hybrid DFT (HSE06) run on SnKCsI6 (R3) finished: calculated lowest direct bandgap = 1.09 eV
r2SCAN+rVV10 run on SrKCl3 (R-3) finished: formation energy per atom = -2.63 eV per atom
DFT (r2SCAN) run on V3Cr2Se6 (R3) finished: volume per atom = 19.3 Å3/atom
r2SCAN+U+rVV10 run on CrCo3I8 (C2/c) finished: maximum on-site magnetic moment = 3.72 μB, μ_0M = 0.00 T, lowest energy among non-FM spin configurations, referenced to FM = -12 meV per magnetic atom
an optimally tuned hybrid with spin-orbit coupling run on Hf3ScN5 (Cm) finished: calculated band gap = 1.72 eV
the learned potential PET-OMATPES, at its own relaxed structure and not DFT's run on LiVO3 (R-3) finished: mean atomic volume of the MLFF-optimized structure = 14.38 Å3/atom, E_f (MLIP energies, MLIP-relaxed geometries) = -2.445 eV per atom, MLIP energy above competing phases (MLIP-relaxed structures) = 38 meV atom⁻¹
DFT (r2SCAN) run on Os3Ni4Ta5 (P4/mmm) finished: volumetric mass density = 16.46 g/cm3, cohesive energy per atom = 7.23 eV per atom, density of states at the Fermi level = 0.54 per eV per atom
r2SCAN+U run on Co2Cs5O7 (Fmm2) finished: net spin moment = 0.00 μ_B/atom
DFT (r2SCAN) run on Pd4SbTe7 (P3m1) finished: formation energy per atom = -0.34 eV per atom
DFT (r2SCAN) run on Ag2KAs (I41/amd) finished: volumetric mass density = 4.29 g/cm3, energy above the convex hull of competing phases = 165 meV atom⁻¹, cohesive energy per atom = 2.51 eV per atom
DFT (r2SCAN) run on AlNi4FeMn2 (P4/mmm) finished: volume per atom = 12.0 Å3/atom
DFT (PBE) run on LiSb (P21/c) finished: volume per atom = 23.7 Å3/atom
DFT (r2SCAN) run on HfNF (I4/mmm) finished: volume per atom = 15.2 Å3/atom
DFT (PBE) run on W3Ti3P2 (Fmm2) finished: net spin moment = 0.00 μ_B/atom
r2SCAN+rVV10 run on ReInO4F2 (P-1) finished: formation energy per atom = -2.05 eV per atom
hybrid DFT (HSE06) run on Li5AsS4Br2 (Amm2) finished: volume per atom = 20.5 Å3/atom
DFT (r2SCAN) run on YCaLiF6 (C2/c) finished: volumetric mass density = 3.67 g/cm3, energy above the convex hull of competing phases = 45 meV atom⁻¹, cohesive energy per atom = 5.53 eV per atom
DFT (PBE) run on Pb3SI3Br (P21/m) finished: volume per atom = 37.9 Å3/atom [measured: volume = 34.20 Å³/atom (293 K, diffraction)]
PBEsol, Reuss's bound at 300 K run on HgAg2Pd3Te2 (Pmma) finished: Reuss-averaged bulk modulus at 300 K (PBEsol) = 112 GPa
hybrid DFT (HSE06) run on GeSO3F4 (C2) finished: calculated band gap = 6.55 eV
DFT (r2SCAN) run on Ba3As2S8 (C2/c) finished: formation energy per atom = -1.31 eV per atom
r2SCAN+U run on Pa3Fe4KO12 (Amm2), element: K finished: average K binding energy at interstitial sites = 1.15 eV per atom, V_avg for K intercalation = 1.15 V, volumetric swelling on potassium uptake = 1.3 %, energy above the convex hull of competing phases when fully loaded with potassium = 86 meV atom⁻¹
DFT (r2SCAN) run on VZr2Ge3Sb3 (P4/nmm) finished: volume per atom = 19.9 Å3/atom
DFT (r2SCAN) run on AuHf2 (I4/mmm) finished: net spin moment = 0.00 μ_B/atom
DFT (r2SCAN) run on LaEuSi4 (I-4m2) finished: net spin moment = 1.15 μ_B/atom
r2SCAN+rVV10 run on Sr2BaB2N4 (I4/mmm) finished: formation energy per atom = -1.23 eV per atom
DFT (r2SCAN) run on Lu3Co11B4 (P6/mmm) (remark: the magnetic order is undecided) finished: net spin moment = 0.59 μ_B/atom
LAK run on MgSr2P2 (Cmc21) finished: formation energy per atom = -1.18 eV per atom
DFT (r2SCAN) run on Ga2Ir3Ca (P6/mmm) finished: formation energy per atom = -0.55 eV per atom
DFT (r2SCAN) run on LiAl(SO4)2 (C2) finished: volume per atom = 14.5 Å3/atom
DFT (r2SCAN) run on Cu2Y2O5 (Pnn2) (remark: the magnetic order is undecided) finished: maximum on-site magnetic moment = 0.64 μB, μ_0M = 0.00 T, lowest energy among non-FM spin configurations, referenced to FM = 0.0 meV per magnetic atom
DFT (PBE) run on Sc6NiSi2 (P-62m) finished: volume per atom = 19.9 Å3/atom